* WMo5 [C2/m]: PET-OMat-S (machine-learned potential) min. optical phonon freq. at Γ (imag. as negative) 132.5 1/cm
* KAu2PSe4 [I222], P = 1.5 GPa: HSE06 hybrid DFT calculated Eg (direct) 1.577 eV
* B8 BaO, +2.4% axial strain along [1-100] at fixed cross-section: B3LYP calculated bandgap energy 4.2 eV; vs experimental value: unstrained BaO (Fm-3m): band gap = 3.95 eV
* InGaNAs [Pmn21]: DFT (PBEsol) heat of formation -0.1 eV/atom